According to PBE, a (11-20) slab of NiAuSn₂ (space group P-3m1) (8.3-Å-thick slab) has a mean distance to the nearest neighbour of 2.617 Å, a distance between the film's outermost nuclei of 6.359 Å and a shortest distance between two atoms of 2.571 Å. At the PET-OMat-S+D3(BJ) (machine-learned potential) level, ordered Cd₀.₇₅Zn₀.₂₅Se₀.₅Te₀.₅ (space group P3m1) shows a volume of 30.1 Å³ per atom. According to PBEsol, titanium at the gallium position (Ti_Ga) (next to 4 P) in In₄Ga₂P₃Sb₃ (space group P3m1) (16.7% Ti doping) (remark: doubtful: the moment doesn't fit the electron count, so bands are partly filled on this k-mesh) has a net spin moment of the cell of 1.217 μB and a largest spin moment on one atom of 0.737 μB. According to PBEsol, a neutral missing nitrogen atom (v_N) (site 3 of 3) in ordered Sc₀.₈In₀.₂N (space group R-3m) (supercell size: 30 atoms) has a mean outward shift of the defect site's first shell of neighbours of 0.093 Å and a largest shift of a host atom of 0.096 Å. At the PBE level, ordered Hg₀.₅Zn₀.₅Te (space group P3m1) shows a volume of 33.1 Å³ per atom. According to EAM (force field), ordered W₀.₅Mo₀.₅ (space group P4/mmm) has a volume of 15.8 Å³ per atom. According to PBE+D3(BJ), CaBiS₂F (space group P4/nmm) has a lattice constant a of 3.923 Å, a lattice constant c of 13.72 Å, a density of 5.224 g/cm³, a mean distance to the nearest neighbour of 2.510 Å and a mean spacing of the layers of 13.72 Å. At the HSE06@PBE level, corundum (aluminium oxide) shows a calculated smallest direct gap of 7.932 eV. Experimentally, Al2O3 (R-3c) has a band gap of 8.7 eV (hR10, ceramic, >99% purity). According to HSE06+D3(BJ)-ATM, InAlO₃ (space group R3m) has a calculated band gap of 3.66 eV. At the revPBE level, Y₃ScCu₄ (space group Im-3m) shows a density of states within about 0.4 eV of the Fermi level of 0.766 states/eV per atom. At the r2SCAN level, bismuth at the magnesium position (Bi_Mg) in magnesium difluoride (MgF₂) (space group Imma) (substitution level 1/8) (remark: doubtful: it includes the strain energy of another functional's geometry) shows a substitution energy of 6.37 eV. According to r2SCAN+rVV10, a neutral missing silicon atom (v_Si) (site 2 of 2) in ordered Hf₀.₅Zr₀.₅SiO₄ (space group I-4m2) (36-atom cell, μi = μi(pure element)) (remark: doubtful: it includes the strain energy of another functional's geometry) has a formation energy of 15.97 eV. According to MACE-MPA-0 (machine-learned potential), a (010) slab of Ta₃CN₂ (space group Amm2) (18.3-Å-thick slab) has a surface energy of 2.34 J/m². At the PBE+D3(BJ) level, selenium at the arsenic position (Se_As) in In₃AsSb₂ (space group P-3m1) (substitution level 1/4) (remark: doubtful) shows a density of states within about 0.4 eV of the Fermi level of 0.452 states/eV per atom. At the LDA level, PtNiSi₂ (space group Pmc2₁) shows a formation energy of -0.66 eV per atom. According to PBE+D3(BJ), a two-dimensional crystal of TaWSe₄ (space group C2/m) (1L) has a work function of 5.27 eV. According to HSE06+D3(BJ), ZnSnAsP (space group Cc) has a calculated widest gap near the Fermi level of 1.159 eV and a calculated gap between filled and empty levels of 1.159 eV. At the WC level, the (11-20) surface of AgSnTeSe (space group R3m) (4.2 Å film) shows a density of states within about 0.2 eV of the Fermi level of 0.608 states/eV per atom. At the LDA level, a (100) slab of Hf₄CN₂ (space group I4/mmm) (11.2-Å-thick slab) shows a density of states within about 0.2 eV of the Fermi level of 0.490 states/eV per atom. At the LDA level, NaSnP (space group P63mc) shows a calculated widest gap near the Fermi level of 0.495 eV and a calculated gap between filled and empty levels of 0.495 eV. When it is measured, the band gap is 0.95 eV (powder, diffuse reflectance). According to PBE, a (001) surface slab of strontium monotelluride (SrTe) (t ≈ 13 Å, outermost Sr atoms replaced with Sn) has an electron affinity of 4.05 eV. At the PBEsol level, a neutral In vacancy in ScIn2Al3N6 (space group P31m) (36-atom cell) (remark: doubtful) shows a largest spin moment on one atom of 0.463 μB. According to rVV10, ordered W₀.₅Mo₀.₅SeTe (space group P-6m2) has a lattice constant a of 3.468 Å and a lattice constant c of 13.74 Å. At the PBE level, Bi substituting for Si (site 1 of 2) in Ge3Si3N8 (space group C2) (1 in 6) (remark: doubtful: the moment doesn't fit the electron count, so bands are partly filled on this k-mesh) shows a net spin moment of the cell of 0.833 μB and a largest spin moment on one atom of 0.122 μB.